* SrMoWS₆ (C2/m, #12): r2SCAN meta-GGA energy of formation -0.96 eV/atom
* NbW₂Re₄ (I4mm, #107): MS-PBEl (remark: doubtful: it includes the strain energy of another functional's geometry) energy of formation 0.10 eV/atom
* Co₄Ni₃Ag (P4̄m2, #115): r2SCAN meta-GGA energy of formation 0.14 eV/atom
* Cd₂Hg₂SeTe₃ (Fmm2, #42): PET-OMAD-S (machine-learned potential) energy of formation -0.28 eV/atom
* MoIr₂ (P6/mmm, #191): HSE06 hybrid DFT (remark: doubtful: it includes the strain energy of another functional's geometry) energy of formation -0.06 eV/atom
* Ba₂HgBi₂ (Ibam, #72): r2SCAN meta-GGA energy of formation -0.91 eV/atom
* ScPdGa (P6̄2m, #189): r2SCAN meta-GGA energy of formation -0.91 eV/atom
* Na5H4F (R-3m): PET-MAD-S 1.6 (machine-learned potential) energy of formation -0.81 eV/atom
* SrNiPdGaSi (Pma2): AM05 (remark: doubtful: it includes the strain energy of another functional's geometry) energy of formation -0.62 eV/atom
* InSe (I4/mmm, #139): PET-OMat-S (machine-learned potential) energy of formation -0.46 eV/atom; vs observed: InSe (R3m): formation enthalpy -118 kJ/mol (at 298 K)
* Nb₂CuCS₂ (P3m1, #156): r2SCAN meta-GGA energy of formation -0.88 eV/atom
* ZrSnPt₃Se₁₀ (P3m1, #156): r2SCAN meta-GGA (remark: doubtful: it includes the strain energy of another functional's geometry) energy of formation -0.67 eV/atom
* Li₃PSe₄ (I4̄2m, #121): HSE06 hybrid DFT energy of formation -0.87 eV/atom
* Ga₂SbBi (P4̄m2, #115): DFT-LDA energy of formation -0.05 eV/atom
* Ag₃POSe₃ (Cm, #8): optB88-vdW energy of formation -0.30 eV/atom
* Ti₃HfC₃ (Cmcm, #63): GGA-PBEsol energy of formation -0.83 eV/atom